Calculated properties

Crystal	Space group	System	Functional	Remark	Result	expt.
SnO$_2$	#12	-	GGA-PBE	-	mean atomic volume 15 Å³ per atom	SnO2 (P42/mnm): volume = 11.92 Å³/atom (diffraction)
ZrNb$_2$N$_3$	#164	-	PET-OMat-S (machine-learned potential)	-	formation energy from the elements -1.2 eV/atom	-
cubic perovskite YAlO$_3$	#221	-	GGA-PBEsol	-	mass per unit volume 5.476 g/cc; average distance from each atom to its closest neighbor 1.991 Å; lattice parameter along the a axis 3.677 Å; smallest separation between any aluminum atom and another atom 1.838 Å	YAlO3 (perovskite, Pnma): density = 5.37 g/cm³ (single crystal)
CsRbPdBr$_5$F	#44	-	r²SCAN	-	effective mass of electrons 0.71 m_0	-
InAuO	#67	-	MACE-MPA-0 (machine-learned potential)	-	mean atomic volume 22 Å³ per atom	-
KErH$_2$	#164	-	GGA-PBEsol	doubtful	mean atomic volume 20 Å³ per atom	-
SnSi$_5$C$_3$Ge$_3$	#156	-	PET-OMat-S (machine-learned potential)	-	formation energy from the elements 0.4 eV/atom	-
K3Cl2Br	Immm	-	PBE0	-	theoretical E$_g$ 6.6 eV	-
WMo$_3$Se$_4$Te$_4$	#187	(0001) biaxial strain, ε$_∥$ = +2%, ε$_⊥$ = 0	rev-vdW-DF2	-	strain energy per atom 9.697 meV/atom; direction-averaged in-plane stress σ$_{ip}$ (positive for tension) 3.356 GPa	-
ScGa$_2$AlN$_4$	#6	uniaxial strain ε = +2% along [010]	SevenNet-l3i5 (machine-learned potential)	-	strain energy per atom 3.188 meV/atom; uniaxial stress (tension positive) 4.157 GPa	-
Cd$_3$ZnCrO$_6$	#9	-	PBE+U	-	net magnetization 0.2 Bohr magnetons per atom	-
K$_2$Pb$_2$PSb	#156	-	GGA-PBE	-	mass per unit volume 4.951 g/cc; average distance from each atom to its closest neighbor 3.063 Å; lattice parameter along the a axis 4.436 Å; unit-cell parameter c 12.70 Å; mean distance d$_{avg}$ of the 3 nearest atoms from the Pb site 2.910 Å	-
LiGaV$_2$O$_7$	#5	-	PBE+U	-	net magnetization 0.0 Bohr magnetons per atom	-
SrPbSn$_2$O$_6$	#25	in the BaPbSn$_2$O$_6$ lattice	B3LYP	-	theoretical lowest direct bandgap 3.329 eV	-
NaLaZr2O6	Fm-3m	-	GGA-PBE	doubtful	hole effective mass (harmonic mean over directions) 1.527 m_0	-
NbPt$_3$S$_6$Se$_2$	#10	-	DFT-LDA	doubtful	N(E) within ~0.4 eV of E$_F$ 0.368 states/eV per atom	-